Simulation summary

DFT-PBEsol gives Y4Zr4Pb3Sb (I4mm) (remark: doubtful) a ΔH_mix relative to YZrPb (P4/nmm) and YZrSb (P4/nmm) of 0.481 meV/atom.
MACE-MPA-0 (machine-learned potential) predicts that B20 CrGe has an atomic volume of 14 Å³/atom.
r²SCAN+SOC gives Ti3MoGa2 (P2/m) an average DOS within approximately ±0.4 eV of the Fermi level of 0.507 states/eV per atom.
r²SCAN+rVV10 gives TiPt3S3Se5 (Pm) (keeping the ZrPt3S3Se5 lattice) a calculated energy band gap of 0.3 eV.
DFT-r2SCAN gives CdPb3Se2STe (Cm) (remark: without LO-TO splitting) an ω_max(Γ) of 265 cm^-1.
HSEsol gives ordered PtSe1.2Te0.8 (P3m1) (+2.25% uniaxial strain parallel to [11-20]) a calculated energy band gap of 0.0 eV.
DFT-PBEsol gives Be2CdZn3Te6 (P3m1) a frequency of the lowest Γ-point optical mode (negative values denote imaginary frequencies) of 24.64 cm^-1, a one-third of the trace of the high-frequency dielectric tensor of 8.514 and a long-wavelength refractive index n_∞ averaged over polarisation directions of 2.918.
DFT-PBEsol gives KMgRhCl6 (P312) (keeping the RbMgRhCl6 lattice) a frequency of the lowest Γ-point optical mode (negative values denote imaginary frequencies) of 62.25 cm^-1, a one-third of the trace of the high-frequency dielectric tensor of 3.120, a long-wavelength refractive index n_∞ averaged over polarisation directions of 1.766 and a double refraction (n_e − n_o) of -0.231.
DFT-r2SCAN gives Ga4BP5 (I-4m2) an atomic volume of 18 Å³/atom.
DFT (LDA) predicts that SrZn2PbTeSe3 (Pm) has an atomic volume of 27 Å³/atom.
OFR2 gives LiBa2AgP2 (P-6m2) a heat of formation of -0.9 eV/atom.
DFT-r2SCAN predicts that Ag3NbSe3Te (R3m) has a frequency of the lowest Γ-point optical mode (negative values denote imaginary frequencies) of 37.51 cm^-1, a one-third of the trace of the high-frequency dielectric tensor of 5.696 and a long-wavelength refractive index n_∞ averaged over polarisation directions of 2.387.
In experiments on unstrained SrCl2 (Fm-3m), the thermal conductivity is 2.3 W/(m K) (300 K) and the thermal conductivity is 2.11 W/(m K) (ceramic, 300 K, hot-pressed, impure, corrected for 3 vol% TiO2 opacifier). DFT-r2SCAN gives fluorite-type SrCl2 ((111)-plane biaxial strain: +2.4%) a frequency of the lowest Γ-point optical mode (negative values denote imaginary frequencies) of 124.8 cm^-1, an average lattice thermal conductivity at 300 K of 2.063 W/(m·K), a lattice thermal conductivity perpendicular to the c axis at 300 K of 1.938 W/(m·K), a κ_L,c(300 K) of 2.312 W/(m·K) and a mean κ_lat of the monoisotopic crystal at T = 300 K of 2.072 W/(m·K).
LAK predicts that TlAsTe2 (R3m) (remark: doubtful: the gap is so narrow that the bands may be inverted) has a m_e* of 0.17 mₑ.
DFT-r2SCAN predicts that BaLaNi2As2 (P-3m1) has a 300 K lattice-scattering resistivity in the basal plane of 16.77 micro-ohm cm, a c-axis resistivity due to electron-phonon scattering at 300 K of 380.3 micro-ohm cm, an electron-phonon coupling constant λ of 0.230 and a mean free path l_e of conduction electrons at 300 K of 10.96 nm.
rev-vdW-DF2 gives ZrTiNi2Ge4 (P4mm) (at 10 gigapascals) an average DOS within approximately ±0.2 eV of the Fermi level of 0.664 states/eV per atom.